DFT results

Calculations on Ti2Pt3S3Se7 (P3m1, no. 156) with GFN1-xTB (tight binding) yield a density of states N(E) averaged over approximately EF ± 0.4 eV of 0.879 states/eV per atom.
Calculations on MoIrSi (Pnma, no. 62) (on the lattice of MoCoSi) with r2SCAN yield a density of states N(E) averaged over approximately EF ± 0.4 eV of 0.570 states/eV per atom.
In experiments on CrAu4 (Au4X structure, I4/m), the ordered moment is 3.2 μB (for Cr, literature magnetic measurement). With AM05+SOC, we obtain for CrAu4 (I4/m, no. 87) (spins up-up-down) a density of states N(E) averaged over approximately EF ± 0.4 eV of 0.514 states/eV per atom, a largest atomic spin magnetic moment of 3.506 μB, a largest magnitude of the atomic orbital moment μL of 0.036 μB and a ΔE relative to the FM-initialised state of -23.68 meV per Cr atom.
With r2SCAN, we obtain for La3Cu4Ga4 (I-43m, no. 217) a density of states N(E) averaged over approximately EF ± 0.4 eV of 0.440 states/eV per atom.
With r2SCAN+D3(BJ), we obtain for C4N5S3 (P-1) (+1% uniaxial strain along [010]) a density of states N(E) averaged over approximately EF ± 0.4 eV of 0.182 states/eV per atom.
Calculations on Sc8TiP6 (R-3) (at 1.5 GPa) with PBEsol yield a density of states N(E) averaged over approximately EF ± 0.4 eV of 0.482 states/eV per atom, a Hill shear modulus of 44.85 GPa, an isotropic Young's modulus in the Voigt–Reuss–Hill (VRH) scheme of 113.1 GPa, a c11 of 150.7 GPa, a c12 of 61.51 GPa and a c13 of 60.82 GPa.
With HSE06, we obtain for TiCu3Al8 (C222) a density of states N(E) averaged over approximately EF ± 0.4 eV of 0.291 states/eV per atom.
Calculations on Ta2Nb2MoP5 (P-6m2, no. 187) (P-6m2 order with 7% unlike pairs) with MS1 yield a density of states N(E) averaged over approximately EF ± 0.4 eV of 0.288 states/eV per atom.
Calculations on Hf4CoNi3Si4 (Pmm2) with r2SCAN+rVV10 yield a density of states N(E) averaged over approximately EF ± 0.4 eV of 0.433 states/eV per atom.
Calculations on HfZr7C4O (R3m) with r2SCAN yield a density of states N(E) averaged over approximately EF ± 0.4 eV of 0.403 states/eV per atom, a Hill shear modulus of 85.39 GPa, an isotropic Young's modulus in the Voigt–Reuss–Hill (VRH) scheme of 216.9 GPa, a c11 of 323.1 GPa, a c12 of 88.57 GPa and a c13 of 81.92 GPa.
Calculations on MnSn6 (Cmcm) (at 2 GPa) with PBEsol yield a density of states N(E) averaged over approximately EF ± 0.4 eV of 0.615 states/eV per atom, a spin polarization near the Fermi level of -15.05 % and a largest atomic spin magnetic moment of 3.091 μB.
With r2SCAN+rVV10, we obtain for NbPt4S6Se4 (P3m1) (+1.6% uniaxial strain along [11-20]) a density of states N(E) averaged over approximately EF ± 0.4 eV of 0.208 states/eV per atom, a strain energy of 2.207 meV/atom and a uniaxial stress σ (positive in tension) of 2.198 GPa.